Simulation summary

Calculations on MgZn2CdS2Se2 (space group Pm) with PBEsol (remark: without LO-TO splitting) yield a top optical phonon of 345 cm-1.

Calculations on rubidium osmium fluoride (RbOsF6) (space group R-3m) with MACE-MPA-0 (machine-learned potential) (remark: without LO-TO splitting) yield a top optical phonon of 635 cm-1.

With r2SCAN, we obtain for lead calcium molybdenum oxide (Pb2CaMoO6) (space group C2/m) (with the lattice vectors of Ba2CaMoO6) (remark: without LO-TO splitting) a top optical phonon of 737 cm-1.

Calculations on SnGe4C (space group I-4m2) with LDA (remark: without LO-TO splitting) yield a top optical phonon of 509 cm-1.

With PBEsol, we obtain for Ca3BSbO3 (space group P6_3/mmc) (remark: without LO-TO splitting) a top optical phonon of 1263 cm-1.

Calculations on Y2CuZnP2O2 (space group P-4m2) with HSE06 (remark: without LO-TO splitting) yield a top optical phonon of 548 cm-1.

With PET-OMat-S (machine-learned potential), we obtain for CoIr3Sb4Te4 (space group R3) (-1.2% biaxial strain in the (0001) plane) (remark: without LO-TO splitting) a top optical phonon of 231 cm-1.

With PBEsol, we obtain for ZrGeO4 (space group C2221) (remark: without LO-TO splitting) a top optical phonon of 993 cm-1. In experiments on ZrGeO4 (I41/a), the highest zone-centre phonon is 802 cm⁻¹ (powder, Raman spectroscopy).

With PBEsol, we obtain for intermetallic La2InSn (space group P4/mmm) (remark: without LO-TO splitting) a top optical phonon of 132 cm-1.

Calculations on cesium silver telluride (CsAgTe) (space group P-6m2) with r2SCAN (remark: without LO-TO splitting) yield a top optical phonon of 128 cm-1.

Calculations on intermetallic BaSrSn (space group F-43m) with r2SCAN (remark: without LO-TO splitting) yield a top optical phonon of 101 cm-1.

Calculations on lutetium cobalt germanide (LuCo2Ge2) (space group I4/mmm) with BLYP (remark: without LO-TO splitting) yield a top optical phonon of 296 cm-1.

Calculations on O1-NiO2 (space group P-3m1) (under uniaxial strain of +1.6% in the [1-100] direction) with vdW-DF2 (remark: doubtful: it relaxed to a cell whose proportions differ from the given one's by over 8%; without LO-TO splitting) yield a top optical phonon of 587 cm-1.

Calculations on Ca4Cl3FAt4 (space group I-42m) with r2SCAN+D3(BJ) (remark: without LO-TO splitting) yield a top optical phonon of 293 cm-1.

With PBEsol, we obtain for cubic HfV2 (with the lattice vectors of TaV2) (remark: without LO-TO splitting) a top optical phonon of 316 cm-1.

With PET-MAD-S 1.6 (machine-learned potential), we obtain for scandium bismuth telluride (Sc4BiTe4) (space group C2/m) (remark: without LO-TO splitting) a top optical phonon of 213 cm-1.

With r2SCAN, we obtain for zincblende HgTe (under uniaxial strain of -1% in the [110] direction) (remark: without LO-TO splitting) a top optical phonon of 102 cm-1. Measurements on HgTe (zinc blende, F-43m) find a highest zone-centre phonon of 116 cm⁻¹ (film, 1.5 K, resonant Raman scattering).

With PBEsol, we obtain for MgGeN2 (space group R-3m) (remark: without LO-TO splitting) a top optical phonon of 670 cm-1.

Calculations on tin titanium sulfide (Sn2TiS6) (space group C2/m) with rVV10 (remark: without LO-TO splitting) yield a top optical phonon of 324 cm-1.

With r2SCAN, we obtain for intermetallic CuIn5 (space group P4/mmm) (with the lattice vectors of AuIn5) (remark: without LO-TO splitting) a top optical phonon of 107 cm-1.

With PBEsol, we obtain for Y3CdAl3Ge2 (space group P-62m) (remark: without LO-TO splitting) a top optical phonon of 263 cm-1.

With PBEsol, we obtain for intermetallic TiPt2Al (space group Fm-3m) (with the lattice vectors of TiCu2Al) (remark: without LO-TO splitting) a top optical phonon of 345 cm-1.

Calculations on intermetallic Ni2CuGa (space group P4/mmm) with HSEsol (remark: without LO-TO splitting) yield a top optical phonon of 283 cm-1.

Calculations on indium gallium arsenide (InGa3As4) (space group R3m) with PET-OMat-S (machine-learned potential) (remark: without LO-TO splitting) yield a top optical phonon of 250 cm-1.